* Lu4Sc2IrO12 (space group P1): r2SCAN+rVV10 highest spin magnetic moment among all atomic sites 1.365 μ_B
* La4Ni6Au2SiGe7 (space group I-42m): HSE06 mean atomic volume 17.7 Å^3/atom
* LiRbSiF6 (space group P312): PBEsol ΔEf -3.18 eV/atom
* ZrIn4Te4 (space group P-1): PBEsol a 4.224 Å, unit-cell edge length b 7.236 Å, cell length c 9.536 Å, ρ 6.536 g/cm3, mean nearest-neighbour distance 2.988 Å, minimum distance from In to its nearest neighbors 3.082 Å
* Fe3Se4 (space group C2/m): r2SCAN+rVV10 net magnetization 0.62 μ_B/atom [lab value: saturation moment per atom = 0.09857 μB (experimental value quoted from Adachi 1961)]
* AuPd2Ta (space group I4/mmm): HSE06 lowest ω_opt(Γ) (< 0 if imaginary) 111.2 1/cm
* WSO6, sheet: r²SCAN N(E) within ~0.2 eV of EF 0.213 states/eV per atom
* Al2MnV (space group P4/mmm): PBEsol+SOC N(E) within ~0.2 eV of EF 0.717 states/eV per atom, highest spin magnetic moment among all atomic sites 2.258 μ_B, maximum magnitude of the site-projected orbital moment 0.024 μ_B